HSE06 run on orthorhombic Ba2ZnAs2 (Ibam) finished: a = 6.926 Å, cell length b = 13.49 Å, lattice parameter c = 6.587 Å, volumetric mass density = 5.287 g/cm³, avg. NN distance rNN = 2.865 Å, average distance between As and its 2 nearest neighbours = 2.602 Å; vs experimental value: a = 6.878, b = 13.399, c = 6.541 Å (200 K, diffraction, on the paper's own axes)
r²SCAN run on trigonal Cu2GaAlO4 (P-3m1), at 8 GPa finished: a = 2.856 Å, lattice parameter c = 11.33 Å, volumetric mass density = 5.973 g/cm³, avg. NN distance rNN = 1.861 Å, minimum first-shell distance around O = 1.839 Å, longest O bond length in the first coordination shell = 1.949 Å
r²SCAN run on monoclinic CsGaSe2 (C2/c), at 2 GPa finished: a = 7.344 Å, cell length b = 12.22 Å, lattice parameter c = 6.121 Å, volumetric mass density = 4.799 g/cm³, avg. NN distance rNN = 2.711 Å, minimum first-shell distance around Ga = 2.404 Å; vs experimental value: CsGaSe2 (C2/c): a = 7.65 Å (293 K, powder X-ray diffraction, on the paper's own axes)
r²SCAN run on GaAl2P3 (Imm2), -1% uniaxial strain along [100] finished: a = 3.827 Å, cell length b = 11.60 Å, lattice parameter c = 5.488 Å, volumetric mass density = 2.953 g/cm³, avg. NN distance rNN = 2.359 Å, minimum first-shell distance around Al = 2.359 Å
r²SCAN run on tetragonal Mg3Sc4Ru (P4/mmm) finished: a = 3.254 Å, lattice parameter c = 16.45 Å, volumetric mass density = 3.373 g/cm³, avg. NN distance rNN = 3.020 Å
r²SCAN run on Rh2Ni2Mg3In (Fmmm), +1.5% biaxial strain in the (100) plane finished: a = 6.168 Å, cell length b = 8.708 Å, lattice parameter c = 8.839 Å, volumetric mass density = 7.148 g/cm³, avg. NN distance rNN = 2.668 Å, minimum first-shell distance around Rh = 2.668 Å
r²SCAN run on B2 FeSi, -2% biaxial strain in the (111) plane finished: a = 2.709 Å, volumetric mass density = 7.020 g/cm³, avg. NN distance rNN = 2.325 Å, minimum first-shell distance around Si = 2.325 Å, longest Si bond length in the first coordination shell = 2.408 Å, out-of-plane strain normal to (111) = 1.996 %; vs experimental value: FeSi (Pm-3m): a = 2.77 Å (film, X-ray diffraction); unstrained FeSi (cubic, P213): density 6.1 g/cm³ (298 K)
r²SCAN run on trigonal CaMn2P2 (P-3m1) finished: a = 3.885 Å, lattice parameter c = 6.808 Å, volumetric mass density = 3.954 g/cm³, avg. NN distance rNN = 2.455 Å, minimum first-shell distance around Mn = 2.338 Å, longest Mn bond length in the first coordination shell = 2.356 Å; vs experimental value: a = 4.101, c = 6.856 Å (trigonal CaAl2Si2-type, single crystal, 300 K, single-crystal XRD)
r²SCAN run on ScSbO4 (Cmmm), +1.6% uniaxial strain along [010] finished: a = 6.617 Å, cell length b = 6.997 Å, lattice parameter c = 3.126 Å, volumetric mass density = 5.295 g/cm³, avg. NN distance rNN = 1.998 Å, minimum first-shell distance around Sb = 1.951 Å
HSE06 run on rhombohedral GaAl3BAs5 (R3m) finished: a = 3.898 Å, lattice parameter c = 48.08 Å, volumetric mass density = 4.220 g/cm³, avg. NN distance rNN = 2.338 Å, minimum first-shell distance around Ga = 2.414 Å, longest Ga bond length in the first coordination shell = 2.445 Å
r²SCAN run on Sr2AgO2Br (R-3m) finished: a = 4.021 Å, lattice parameter c = 29.92 Å, volumetric mass density = 4.697 g/cm³, avg. NN distance rNN = 2.365 Å
r²SCAN run on orthorhombic MoW2N6 (C222), at 0.5 GPa finished: a = 5.798 Å, cell length b = 10.02 Å, lattice parameter c = 6.377 Å, volumetric mass density = 4.911 g/cm³, avg. NN distance rNN = 1.837 Å, minimum first-shell distance around Mo = 1.833 Å